Computed values

EAM (force field) predicts that Cu7Al (space group I4/mmm) has a mean atomic volume of 12 Å³/atom. HSE06 hybrid DFT predicts that Rh$_5$PtNi$_4$ (space group P3m1, No. 156) (-1.2% uniaxial strain along [0001]) (remark: doubtful) has a mean atomic volume of 13 Å³/atom. In experiments on Ni3Fe (Pm-3m), the volume is 11.14 Å³/atom (diffraction). MACE-MPA-0 (machine-learned potential) gives L12 Ni$_3$Fe (space group Pm$\bar{3}$m, No. 221) a mean atomic volume of 11 Å³/atom. Experimentally, unstrained LiH4PCO3 (P21/c) has a volume of 9.95 Å³/atom (85 K, diffraction). r2SCAN+D3(BJ) predicts that LiH$_4$PCO$_3$ (space group P2$_1$/c, No. 14) (-1.2% uniaxial strain along [010]) has a mean atomic volume of 10 Å³/atom. In experiments on unstrained PtTe2 (P-3m1), the volume is 24.43 Å³/atom (diffraction). revTPSS gives platinum ditelluride (space group P$\bar{3}$m1, No. 164) (-1% biaxial strain in the (0001) plane) a mean atomic volume of 25 Å³/atom. HSE06 hybrid DFT gives Ta$_3$NbW$_2$C$_3$ (space group P3m1, No. 156) a mean atomic volume of 13 Å³/atom. DFT (PBEsol) predicts that MgCd$_3$SSe$_3$ (space group P3m1, No. 156) (-3% biaxial strain in the (0001) plane) has a mean atomic volume of 26 Å³/atom. MACE-MPA-0 (machine-learned potential) predicts that V$_2$TaNbO$_8$ (space group Pnc2, No. 30) (at 12 GPa) has a mean atomic volume of 11 Å³/atom. DFT (PBEsol) predicts that Na$_2$Li$_2$ZrS$_2$O$_2$ (space group C2/m, No. 12) has a mean atomic volume of 15 Å³/atom. In experiments on unstrained C8H10 (Pbca), the volume is 9.77 Å³/atom (150 K, diffraction). rVV10 predicts that C8H10 (space group Pbca) (-1.5% biaxial strain in the (100) plane) (remark: doubtful: two programs disagree under rVV10) has a mean atomic volume of 9 Å³/atom. HSE06 hybrid DFT gives Cu$_2$CoAl$_4$ (space group P4/mmm, No. 123) a mean atomic volume of 14 Å³/atom. DFT (PBEsol) predicts that Hf$_2$ZrMo$_3$N$_6$ (space group P$\bar{6}$2m, No. 189) has a mean atomic volume of 11 Å³/atom. As measured, unstrained CsH5P2O8 (P-1) has a volume of 12.22 Å³/atom (diffraction). r2SCAN meta-GGA predicts that CsH$_5$P$_2$O$_8$ (space group P$\bar{1}$, No. 2) (-1.5% biaxial strain in the (100) plane) has a mean atomic volume of 12 Å³/atom. DFT (PBEsol) gives Hg$_2$Cd$_3$S$_4$Te (space group R3m, No. 160) (+1.5% biaxial strain in the (10-10) plane) a mean atomic volume of 27 Å³/atom. r2SCAN meta-GGA predicts that Ta3Nb7 (space group C2/m) (-0.5% biaxial strain in the (010) plane) has a mean atomic volume of 18 Å³/atom. HSE06 hybrid DFT predicts that Pb$_3$Nb$_2$SnO$_9$ (space group P$\bar{3}$m1, No. 164) has a mean atomic volume of 13 Å³/atom.